## tetragonal BaFe$_2$As$_2$ [I4/mmm, no. 139], [001] axis strained uniaxially by -0.8%
PBEsol results
average volume per atom: 18.7 Å^3/atom
experiment: unstrained BaFe2As2 (I4/mmm): volume 20.43 Å³/atom (293 K, diffraction)